DFT results

Ti3WCu4 (space group I4mm) by vdW-DF-cx => volume 13.8 Å³ per atom
HfSnSi2O8 (space group I-4m2, tetragonal) by SevenNet-0 (machine-learned potential) => volume 11.1 Å³ per atom
Hf4Zr2C5N (space group Cm) by DFT-r2SCAN => volume 12.5 Å³ per atom
TiSnF8 (space group Cmmm) by PET-MAD-S 1.6+D3(BJ) (machine-learned potential) => volume 12.5 Å³ per atom
Pd2HgTe3 (space group P-3m1, trigonal) by DFT-r2SCAN => volume 25.3 Å³ per atom
CuPt-ordered InAs0.5Sb0.5 (space group R3m, rhombohedral) by WC => volume 32.0 Å³ per atom
Ge5SnSiC5 (space group Pm, monoclinic) by DFT-r2SCAN => volume 14.1 Å³ per atom
In2GaAlP4 (space group Cm, monoclinic) by MACE-MPA-0 (machine-learned potential) => volume 23.7 Å³ per atom
chalcopyrite CuAlS2 by MACE-MPA-0 (machine-learned potential) => volume 18.8 Å³ per atom [experiment: volume 18.38 Å³/atom (diffraction)]
dhcp Pd by MACE-MPA-0 (machine-learned potential) => volume 15.6 Å³ per atom [experiment: Pd (Fm-3m): volume 14.71 Å³/atom (diffraction)]
GaB5As6 (space group Cm, monoclinic) by DFT-PBE => volume 15.3 Å³ per atom
Zn2Cd2TeSe2S (space group P2, monoclinic) by Stillinger-Weber (force field) => volume 25.9 Å³ per atom
Sb2SeSTe (space group P2/m, monoclinic) by r2SCAN+rVV10 => volume 28.0 Å³ per atom
CaMg3F8 (space group Pm-3m) by AM05 => volume 10.9 Å³ per atom
Be3ZnO4 (space group Amm2, orthorhombic) by MACE-MPA-0+D3(BJ) (machine-learned potential) => volume 8.4 Å³ per atom
orthorhombic SrCuO2 by DFT-PBE => volume 14.8 Å³ per atom
cubic perovskite CsPbBr3 by DFT-r2SCAN => volume 41.9 Å³ per atom [experiment: volume 40.45 Å³/atom (diffraction)]
gamma-Ge3N4 (space group Fd-3m, cubic) by DFT-PBE => volume 10.3 Å³ per atom
ZnAl2Se4 (space group I-4, tetragonal) by DFT-PBEsol => volume 23.6 Å³ per atom [experiment: volume 23.58 Å³/atom (diffraction)]
ScInAl2O6 (space group R3) by vdW-DF-cx => volume 10.5 Å³ per atom
ordered AlP0.6Sb0.4 (space group Cm, monoclinic) by DFT-PBE => volume 24.5 Å³ per atom
Ba3Zr2TiO9 (space group P-3m1) by DFT-PBE => volume 14.4 Å³ per atom
Li2PtH4 (space group I4/mmm, tetragonal) by SevenNet-0 (machine-learned potential) (remark: doubtful: it relaxed to a cell whose proportions differ from the given one's by over 8%) => volume 10.7 Å³ per atom
FePt4Co2Ni (space group P-4m2, tetragonal) by DFT-PBE => volume 13.6 Å³ per atom
IrRhNiAl3 (space group P4mm, tetragonal) by PET-OMat-S (machine-learned potential) => volume 13.1 Å³ per atom
rhombohedral perovskite GaLaO3 by DFT-PBE => volume 12.2 Å³ per atom [experiment: volume 11.91 Å³/atom (diffraction)]
Rb2Sn2O3 (space group R-3m, rhombohedral) by DFT (LDA) => volume 21.6 Å³ per atom [experiment: volume 23.07 Å³/atom (diffraction)]
Al3AsP2O12 (space group C2, monoclinic) by DFT-PBEsol => volume 13.4 Å³ per atom
YTaSe6 (space group Pm, monoclinic) by r2SCAN+D3(BJ) => volume 23.5 Å³ per atom
vacancy-ordered double perovskite K2TiCl6 by DFT-r2SCAN => volume 26.1 Å³ per atom [experiment: volume 26.08 Å³/atom (diffraction)]
Ag3In (space group Fmmm) by DFT-PBEsol => volume 17.7 Å³ per atom [experiment: Ag3In (Pm-3m): volume 17.79 Å³/atom (diffraction)]
LiBiO3 (space group R-3c, rhombohedral) by SevenNet-l3i5+D3(BJ) (machine-learned potential) => volume 12.2 Å³ per atom